Calculated properties

Calculations on (NO2)RhF6 (P2/m, no. 10) with r²SCAN+rVV10 yield a volume per atom of 12.2 Å3/atom.

With r2SCAN, we obtain for Ta7Mo (C2/m, no. 12) a volume per atom of 17.7 Å3/atom.

Calculations on Rb2NaAgF6 (Fm-3m) with r2SCAN yield a volume per atom of 16.0 Å3/atom.

Calculations on Cs2Ag2HgCl6 (R-3m, no. 166) with r²SCAN+rVV10 yield a volume per atom of 30.7 Å3/atom.

With r2SCAN, we obtain for PtAg2 (P-3m1) a volume per atom of 16.3 Å3/atom.

Calculations on AcGaAlH (P3m1, no. 156) with r2SCAN yield a volume per atom of 19.9 Å3/atom.

With r2SCAN, we obtain for LiCaAlSi2 (I-4m2) a volume per atom of 18.6 Å3/atom.

With r2SCAN, we obtain for Sr2Ag4Zn3 (Fmmm, no. 69) a volume per atom of 21.1 Å3/atom.

With r2SCAN, we obtain for Mn12Rh4N (P2/m) a volume per atom of 13.6 Å3/atom.

Calculations on Pt2RhIn (I4/mmm, no. 139) with r2SCAN yield a volume per atom of 16.0 Å3/atom.

With r2SCAN, we obtain for Sc2Pd9Cu (P4/mmm, no. 123) a volume per atom of 15.2 Å3/atom.

Calculations on RaMg3Pb2 (C2/m, no. 12) with r2SCAN yield a volume per atom of 31.1 Å3/atom.

With r2SCAN, we obtain for Ba2ZnO3 (C2/c, no. 15) a volume per atom of 18.4 Å3/atom.

Calculations on Hf2TiN3 (Immm, no. 71) with r2SCAN yield a volume per atom of 11.0 Å3/atom.

With r2SCAN, we obtain for Ba2Pt2Sn (Immm) a volume per atom of 27.6 Å3/atom.

Calculations on VRh5Al4 (P4/mmm, no. 123) with r2SCAN yield a volume per atom of 13.3 Å3/atom.

Calculations on LaPd4Se2 (P42/mnm) with r2SCAN yield a volume per atom of 18.3 Å3/atom.

With r²SCAN+U, we obtain for CoO (R-3m) a volume per atom of 9.7 Å3/atom. In the lab, CoO (Fm-3m) shows a volume of 9.71 Å³/atom (diffraction).

With r²SCAN+rVV10, we obtain for Fr2U3S8 (C2/m) a volume per atom of 34.7 Å3/atom.

Calculations on CsLiSrCl4 (P21/m, no. 11) with r²SCAN+rVV10 yield a volume per atom of 28.5 Å3/atom.

Calculations on Zr(SeO3)2 (P-3m1, no. 164) with r²SCAN+rVV10 yield a volume per atom of 15.6 Å3/atom.

Calculations on HgSnTeO6 (P-31c, no. 163) with r2SCAN yield a volume per atom of 13.3 Å3/atom.

With r²SCAN+rVV10, we obtain for CsInUTe3 (P21/m, no. 11) a volume per atom of 39.3 Å3/atom.

Calculations on Ca2Rh3Ir2B4 (Fmmm, no. 69) with r2SCAN yield a volume per atom of 13.7 Å3/atom.

With r²SCAN+U, we obtain for CeMn2UO8 (I-4, no. 82) a volume per atom of 12.2 Å3/atom.

Calculations on Fe6Si2B (P-62m, no. 189) with r2SCAN yield a volume per atom of 10.7 Å3/atom.

With r2SCAN, we obtain for CaY2Au6 (P6/mmm, no. 191) a volume per atom of 21.9 Å3/atom.

With r2SCAN, we obtain for YHg2 (P6/mmm, no. 191) a volume per atom of 23.8 Å3/atom. As measured, it has a volume of 23.23 Å³/atom (diffraction).

With r2SCAN, we obtain for WFe5Al2 (I4/mmm, no. 139) a volume per atom of 12.7 Å3/atom.

With r2SCAN, we obtain for Ni3Pt4Ga (I4/mmm, no. 139) a volume per atom of 13.4 Å3/atom.

Calculations on Sc4RuRh3 (I4/mmm, no. 139) with r2SCAN yield a volume per atom of 16.4 Å3/atom.

With r²SCAN+U, we obtain for AcFe3(BO3)4 (R32, no. 155) a volume per atom of 10.5 Å3/atom.